DFT results

## Si<sub>2</sub>CN<sub>4</sub> (space group No. 41)
HSE06 results
theoretical bandgap energy: 5.78 eV

## C<sub>6</sub>H<sub>14</sub>P<sub>4</sub>O<sub>4</sub>Te<sub>2</sub> (space group No. 2), +2.4% biaxial strain in the (001) plane
DD-r2SCANH results
theoretical bandgap energy: 1.69 eV

## C<sub>2</sub>H<sub>5</sub>N<sub>11</sub>O<sub>2</sub> (space group No. 2), at 1.5 GPa
M05-2X results
theoretical bandgap energy: 6.19 eV

## Rb<sub>2</sub>CrCl<sub>2</sub>Br<sub>2</sub> (space group No. 139), spins alternating (110) planes
MVS results
theoretical bandgap energy: 0.30 eV

## anatase (TiO<sub>2</sub>), +1.5% shear strain between [001] and [110]
PBEsol results
theoretical bandgap energy: 2.08 eV
expt.: unstrained TiO2 (anatase, I41/amd): band gap 3.2 eV

## Co<sub>6</sub>PdGe<sub>4</sub> (space group No. 156)
HSE06 results
theoretical bandgap energy: 0.00 eV

## PdPt<sub>2</sub> (space group No. 12)
PBEsol results
theoretical bandgap energy: 0.00 eV

## MnAl<sub>2</sub>TiO<sub>6</sub> (space group No. 146), +1% biaxial strain in the (0001) plane
HLE17 results
remark: not the ground state
theoretical bandgap energy: 2.20 eV

## FrAgCu<sub>2</sub>S<sub>2</sub> (space group No. 12)
DSH results
theoretical bandgap energy: 3.63 eV

## Rb<sub>2</sub>CaMgBi<sub>2</sub> (space group No. 115)
DD-RSH-CAM results
theoretical bandgap energy: 1.07 eV

## Cu<sub>6</sub>PbWS<sub>8</sub> (space group No. 216), on the lattice of Cu6PbWSe8
HSE06 results
theoretical bandgap energy: 0.70 eV

## TiGaF<sub>6</sub> (space group No. 148)
PBEsol results
theoretical bandgap energy: 0.00 eV

## Co<sub>3</sub>Al<sub>2</sub> (space group No. 123), +1.5% biaxial strain in the (001) plane
LDA results
theoretical bandgap energy: 0.00 eV

## Sn5S6Te4 (space group P3m1), +1.6% biaxial strain in the (0001) plane, other dimensions held
TM results
theoretical bandgap energy: 0.00 eV

## HgZn<sub>4</sub>SeTe<sub>4</sub> (space group No. 8), at 4.5 GPa
r2SCAN results
theoretical bandgap energy: 1.16 eV

## C20H8Cl4N2 (space group P21/c), at 2 GPa
HSE06+D3(BJ) results
theoretical bandgap energy: 0.81 eV

## Hf3SSeTe4 (space group P3m1), +1.6% biaxial strain in the (0001) plane
HSE06+D3(BJ) results
theoretical bandgap energy: 0.00 eV

## Ag<sub>2</sub>MnSeO<sub>6</sub> (space group No. 146)
HSE06 results
theoretical bandgap energy: 2.00 eV

## Ti<sub>2</sub>TaC (space group No. 194), at 15 GPa
HSE06 results
theoretical bandgap energy: 0.00 eV

## Ti9O17 (space group P-1), +2% biaxial strain in the (010) plane
HISS results
theoretical bandgap energy: 0.00 eV

## FePd<sub>5</sub>Sb (space group No. 123), -0.75% uniaxial strain along [110]
HSEsol results
theoretical bandgap energy: 0.00 eV

## CaMg<sub>2</sub>Ge<sub>2</sub> (space group No. 139)
r2SCAN results
theoretical bandgap energy: 0.00 eV

## Br (space group No. 14)
DD-r2SCANH results
theoretical bandgap energy: 2.07 eV

## Ta3ReS6Se2 (space group Imm2)
HISS results
theoretical bandgap energy: 0.00 eV

## Y<sub>2</sub>Fe<sub>2</sub>In (space group No. 65), -0.8% biaxial strain in the (010) plane
optPBE-vdW results
theoretical bandgap energy: 0.00 eV

## SrHOCl (space group P63mc), +2.25% biaxial strain in the (11-20) plane
sX-LDA results
theoretical bandgap energy: 5.84 eV

## YGe<sub>3</sub> (space group No. 63), at 6 GPa
vdW-DF-cx results
theoretical bandgap energy: 0.00 eV

## CaSnZn<sub>2</sub>O<sub>4</sub> (space group No. 44)
HSE06+D3(BJ) results
theoretical bandgap energy: 2.04 eV

## Nb<sub>4</sub>Ta<sub>3</sub>Mo<sub>2</sub> (space group No. 164)
r2SCAN+SOC results
theoretical bandgap energy: 0.00 eV

## A15 Mo<sub>3</sub>Ge (space group No. 223)
HSE06 results
theoretical bandgap energy: 0.00 eV
expt.: band gap 0 eV (a metal, no gap)

## Pd<sub>2</sub>NiSn<sub>4</sub> (space group No. 166), +4.5% uniaxial strain along [1-100]
HISS results
theoretical bandgap energy: 0.00 eV

## LuGeNO<sub>2</sub> (space group No. 74)
LDA results
theoretical bandgap energy: 1.51 eV